{"compound": "ZnO", "system": "+1.5% isotropic strain within the (0001) plane", "measured": "unstrained ZnO (P63mc): volume = 11.80 Å³/atom (diffraction)", "method": "WC", "volume [Å³ per atom]": 12.0}
{"compound": "ordered Fe3Ge0.5Si0.5", "space_group": "P4/mmm", "method": "PBE", "volume [Å³ per atom]": 11.7}
{"compound": "fluorite-type CoSi2", "system": "under uniaxial strain of +2% in the [111] direction", "method": "PBE", "lowest optical phonon at the zone centre (negative if imaginary) [cm⁻¹]": 310.3}
{"compound": "SmZnSi", "space_group": "P4/nmm", "system": "under uniaxial strain of -4.5% in the [100] direction", "method": "SevenNet-0 (machine-learned potential)", "volume [Å³ per atom]": 20.1}
{"compound": "ordered CdS0.4Se0.4Te0.2", "space_group": "I-4m2", "method": "PET-MAD-S 1.6 (machine-learned potential)", "volume [Å³ per atom]": 28.6}
{"compound": "KYPt2As2", "space_group": "Pmm2", "method": "PBE", "volume [Å³ per atom]": 22.5}
{"compound": "LiAuO", "space_group": "Cmme", "method": "PBEsol", "remark": "without LO-TO splitting", "highest zone-center phonon frequency [cm⁻¹]": 722}
{"compound": "ordered KTa0.5Nb0.5O3", "space_group": "P4mm", "system": "+1% isotropic strain within the (001) plane", "measured": "unstrained KTa0.5Nb0.5O3 (alloy): band gap = 3.6 eV", "method": "GW (G0W0@PBE)", "calculated band gap [eV]": 2.53}
{"compound": "Ce3InO", "space_group": "Pm-3m", "method": "MACE-MPA-0 (machine-learned potential)", "longitudinal speed of sound in a polycrystal [km/s]": 3.959, "transverse speed of sound in a polycrystal [km/s]": 2.172, "elastic Debye temperature [K]": 249.4}
{"compound": "HfTiSe4", "space_group": "I41/amd", "method": "PBE", "formation energy [eV per atom]": -0.93}
{"compound": "B2 CoSi", "measured": "CoSi (FeSi type, P213): formation enthalpy = -24 kcal/mol", "method": "PBE", "remark": "doubtful: it includes the strain energy of another functional's geometry", "formation energy [eV per atom]": -0.38}
{"compound": "B2NP", "space_group": "P-4m2", "method": "LDA", "mean electron effective mass [electron masses]": 0.23}